DFT results

crystal, symmetry, case, experimental value, functional, result
Au3Ho, "C2/m, No. 12", -, Au3Ho (Pmmn): volume = 19.13 Å³/atom (diffraction), GGA-PBE, V/N 20.0 Å3/atom
LiLuO6Si2, "C2/c, No. 15", -, -, "PBEsol, harmonic", "lowest zone-centre optic phonon wavenumber calculated with PBEsol (negative when imaginary) 67 cm⁻¹; GGA-PBEsol frequency of the top Gamma-point phonon excluding the LO shift 1029 cm⁻¹; min ωph(q) over cell-doubling q (PBEsol, < 0 if imaginary) 35 cm⁻¹; PBEsol minimum phonon frequency ω_min (negative if imaginary, otherwise set to 0) 0 cm⁻¹; ω_max (PBEsol phonons) 1118 cm⁻¹; PBEsol mean phonon frequency ⟨ω⟩ 456 cm⁻¹"
CoIKO6, "Imma, No. 74", -, -, r2SCAN+U, largest atomic magnetic moment 0.65 μ_B; saturation magnetic polarisation Js 0.00 T; energy advantage of parallel spin alignment over the best alternative arrangement -76 meV per magnetic atom
GeRbTe4Tl, "I-4, No. 82", -, -, r²SCAN, density 5.06 g cm⁻³; signed distance to the hull of all other phases (positive above) 67 meV atom⁻¹; energy of cohesion 2.65 eV/atom
LiNi3O6, R3, -, -, r2SCAN+U, magnetic moment per atom 0.30 μB per atom
ordered TlBr0.5Cl0.5, "Fm-3m, No. 225", -, -, r2SCAN+rVV10, magnetic moment per atom 0.00 μB per atom
C2GaIrV4, "P-6m2, No. 187", -, -, r²SCAN, calculated E_gap 0.00 eV
Er2LiNaTe4, "R-3m, No. 166", -, -, r²SCAN, V/N 29.8 Å3/atom
CoNbO4, "P-421m, No. 113", -, -, r2SCAN+U, transport spin polarization for the optimal current direction 0.0 %; maximum altermagnetic splitting ΔE_max 0.00 eV; mean altermagnetic band splitting 0.000 eV
MgIn2Se4, R-3m, "gap: G0W0, wavelength: 589, thickness: 500", -, G0W0 from r2SCAN, calculated G0W0 band gap used for the scissor correction of the spectrum 1.74 eV
Mg2N2Zn, "P42/nmc, No. 137", -, -, HSE, magnetic moment per atom 0.00 μB per atom
Ac2O4Tc, "I4/mmm, No. 139", -, -, r2SCAN+rVV10, magnetic moment per atom 0.00 μB per atom
AgAsSe2, "Pbam, No. 55", -, AgAsSe2 (R-3m): volume = 22.54 Å³/atom (diffraction), r²SCAN, V/N 23.8 Å3/atom
B3BeO6Rb, "P1, No. 1", -, -, r2SCAN+rVV10, formation energy from the elements -2.64 eV/atom
Li3RhO3, P-31c, -, -, r²SCAN, formation energy from the elements -1.63 eV/atom
CrO4W, "I41md, No. 109", -, -, a test of r2SCAN+U's magnetic order (no splitting calculated), average altermagnetic spin splitting (HSE06) 0.000 eV